{"compound": "tetragonal Mo1 O3", "space_group": "P-42_1c", "method": "r2SCAN+U", "bulk elastic modulus [GPa]": 35}
{"compound": "orthorhombic As2 O9 Zr2", "space_group": "Cmce", "system": "point defect Va(O)[0]", "method": "r2SCAN0", "vacancy-induced change in total magnetic moment [μB]": 0.00}
{"compound": "monoclinic Bi1 Cs5 Hf1 O3", "space_group": "P2_1/m", "method": "r2SCAN+rVV10", "elongation ratio of the Wulff shape": 1.5, "flatness of the Wulff construction": 1.08, "proportion of the equilibrium particle surface occupied by the dominant facet type [%]": 22, "weighted surface energy of the Wulff shape [J m⁻²]": 0.35, "E_f of a 5 nm nanoparticle [eV per atom]": -1.766, "sphericity of the equilibrium crystal shape": 0.90}
{"compound": "orthorhombic Al1 Ga1 N2", "space_group": "Pmc2_1", "method": "r²SCAN", "V/N [Å^3/atom]": 10.9}
{"compound": "tetragonal Hf2 Sb1 Se1 Si2", "space_group": "P4/nmm", "method": "r²SCAN", "total magnetic moment per atom [μB/atom]": 0.00}
{"compound": "tetragonal Cu6 S8 Sn1 W1", "space_group": "P-4m2", "method": "the study of doping limits (r2SCAN, against HSE06's band edges)", "n-type doping limit below the conduction band minimum [eV]": -0.07, "p-type doping limit above the VBM [eV]": 0.16}
{"compound": "monoclinic Al1 In1 La2 O10 Ta2", "space_group": "C2/c", "method": "r²SCAN", "shear modulus μ [GPa]": 45, "elastic modulus [GPa]": 116}
{"compound": "tetragonal Ba4 Cs2 Hf3 O16 Ta2", "space_group": "I4/mmm", "method": "r²SCAN", "proportion of the equilibrium particle surface occupied by the dominant facet type [%]": 85, "flatness of the Wulff construction": 11.12, "elongation ratio of the Wulff shape": 1}
{"compound": "cubic La1 O6 Rb1 Ti2", "space_group": "Pm-3m", "method": "r2SCAN+rVV10", "shear modulus μ [GPa]": 111, "elastic modulus [GPa]": 280}
{"compound": "tetragonal Ba2 La2 Zn13", "space_group": "I4/mmm", "method": "r2SCAN+rVV10", "total magnetic moment per atom [μB/atom]": 0.00}
{"compound": "Pd3Pt2Be4", "space_group": "I4/mmm", "method": "r²SCAN", "formation energy per atom [eV per atom]": -0.61}
{"compound": "orthorhombic As2 Pt1", "space_group": "Pbca", "method": "r2SCAN+rVV10", "crystal density [g/cm³]": 10.48, "signed distance to the hull of all other phases (positive above) [meV/atom]": 26, "cohesive energy per atom [eV per atom]": 4.65, "measured": "As2 Pt1 (sperrylite, Pa-3): density 10.58 g/cm³ (natural crystal)"}
{"compound": "Al2TiO5", "space_group": "Pnma", "method": "r²SCAN", "shear modulus μ [GPa]": 104, "elastic modulus [GPa]": 267, "measured": "Al2TiO5 (Cmcm): Young's modulus 17 GPa (ceramic)"}
{"compound": "monoclinic Ge10 Si9 W10", "space_group": "C2/m", "system": "without spin polarization", "method": "r²SCAN", "calculated band gap Eg [eV]": 0.00}
{"compound": "β-GaS", "space_group": "P6_3/mmc", "method": "r²SCAN", "V/N [Å^3/atom]": 22.6, "measured": "volume 21.57 Å³/atom (diffraction)"}
{"compound": "rhombohedral Bi1 O12 P3 Ti1", "space_group": "R-3", "method": "r2SCAN+U+rVV10", "total magnetic moment per atom [μB/atom]": 0.00}
{"compound": "orthorhombic As2 Hg1 Mg2", "space_group": "Ibca", "method": "r2SCANh", "total magnetic moment per atom [μB/atom]": 0.00}
{"compound": "(0 1 0)-oriented monoclinic Cu2 Se3 Si1 Te1 Zn1 surface", "space_group": "Cm", "method": "RPBE", "adsorption energy of atomic carbon at the GGA-RPBE level [eV]": 4.03}
{"compound": "NiAs-type NiTe", "method": "r²SCAN", "total magnetic moment per atom [μB/atom]": 0.00}
{"compound": "(11-24)-oriented hexagonal Ba1 Pt1 Sb1 surface", "space_group": "P6_3/mmc", "method": "r²SCAN", "E_surf [J m⁻²]": 0.68}
{"compound": "cubic Au1 Na1", "space_group": "P2_13", "method": "r²SCAN", "total magnetic moment per atom [μB/atom]": 0.00}
{"compound": "hexagonal C18 Ca3 F2", "space_group": "P-62m", "method": "r2SCAN+rVV10, with faces that a learned potential relaxed and DFT didn't", "E_form of a 5 nm particle from MLFF-relaxed slabs not re-relaxed in DFT [eV per atom]": -0.466}
{"compound": "(1 0 0)-oriented tetragonal Ba8 O6 Sn1 surface", "space_group": "I4/mmm", "method": "r²SCAN", "remark": "on (100), C next to Ba, H to O", "final-state energy for CH4 dissociation onto adjacent sites (r2SCAN) [eV]": 0.25}
{"compound": "monoclinic Ag1 Al1 Ni2 O6", "space_group": "C2/m", "method": "r²SCAN", "crystal density [g/cm³]": 5.09, "signed distance to the hull of all other phases (positive above) [meV/atom]": 13, "cohesive energy per atom [eV per atom]": 4.69}